Zr6FeGaSn in P-6, No. 174, -1% biaxial strain in the (0001) plane by mBEEF => V/N 20.0 Å³ per atom
Cu2TiS3 in Cc, No. 9 by PET-OMAD-S (machine-learned potential) => V/N 17.9 Å³ per atom
AlB2-type manganese diboride by LDA (remark: not the ground state) => V/N 7.2 Å³ per atom; vs observed: volume 7.92 Å³/atom (diffraction)
LaSeH in P-6m2 by r2SCAN => V/N 19.9 Å³ per atom
Pb2HgZn2Se5 in R3m, No. 160 by PBEsol => V/N 28.8 Å³ per atom
YFe2C2 in I4/mmm, No. 139 by AM05+U => V/N 10.9 Å³ per atom
ordered GeSe0.25Te0.75 in Pm, No. 6, at 2 GPa by LDA => V/N 23.9 Å³ per atom
urea phase IV (CH4N2O) by PBEsol+D3 => V/N 7.5 Å³ per atom
In3HfRh8 in P3m1, No. 156 by HSE06 => V/N 16.1 Å³ per atom
simple cubic bismuth in Pm-3m, No. 221 by r2SCAN => V/N 34.5 Å³ per atom; vs observed: Bi (R-3m): volume 35.38 Å³/atom (diffraction)
orthorhombic dichromium boride, +3.6% biaxial strain in the (001) plane by PBEsol => V/N 9.6 Å³ per atom; vs observed: unstrained Cr2B (I4/mcm): volume 9.67 Å³/atom (diffraction)
RaPtCl6 in R-3m, No. 166 by PBEsol => V/N 25.7 Å³ per atom
AsS in P-3m1 by r2SCAN+D3(BJ) => V/N 20.9 Å³ per atom; vs observed: AsS (P21/c): volume 25.06 Å³/atom (diffraction)
Cu2ZnGeTe4 in I-4, +0.5% uniaxial strain along [001] by PBEsol => V/N 26.7 Å³ per atom
Pb2MgSn2Te5 in R-3m, No. 166 by PET-OMat-S (machine-learned potential) => V/N 32.7 Å³ per atom
La2Pd4Pt2Al in C2/m, No. 12 by r2SCAN => V/N 19.0 Å³ per atom
ZrNbMnFe in F-43m, No. 216 by r2SCAN => V/N 14.9 Å³ per atom
Sr3Ca3As4Sb2 in P-62m, No. 189 by PBEsol => V/N 29.9 Å³ per atom
Mo4S2Te3Se3 in Pm, No. 6 by r2SCAN+rVV10 => V/N 21.7 Å³ per atom
BaScIrO6 in P312 by PBEsol => V/N 15.4 Å³ per atom
LaInZnTe3 in Cmcm, No. 63 by PET-OMat-S (machine-learned potential) => V/N 34.8 Å³ per atom
KAlSiO4 in I-4, No. 82 by PBEsol => V/N 15.4 Å³ per atom; vs observed: KAlSiO4 (P63): volume 14.35 Å³/atom (diffraction)
LaAuSn in P6_3mc, No. 186 by PBEsol => V/N 25.2 Å³ per atom
Fe2PtNi9 in P4/mmm, No. 123 by PBEsol => V/N 11.0 Å³ per atom
Hg2BeSTe2 in I-4m2, No. 119 by optPBE-vdW => V/N 28.9 Å³ per atom
SrCd5 in F-43m, No. 216 by HISS => V/N 25.6 Å³ per atom
Hf8CoPd3 in P4/mmm, No. 123 by PBEsol => V/N 18.3 Å³ per atom
D019 Mn3Ge, -0.75% uniaxial strain along [0001] by PBEsol => V/N 11.5 Å³ per atom
Hf2Co3Si4 in P-3m1, No. 164 by PBEsol => V/N 14.7 Å³ per atom
Y3RuSn3Ge2 in P-62m, +0.75% uniaxial strain along [1-100] by HSE06 => V/N 22.1 Å³ per atom
BaPdSn3 in I4mm by PBEsol => V/N 26.4 Å³ per atom
LaAu2CdGa2 in P-3m1, No. 164, +1.5% uniaxial strain along [0001] by r2SCAN => V/N 21.3 Å³ per atom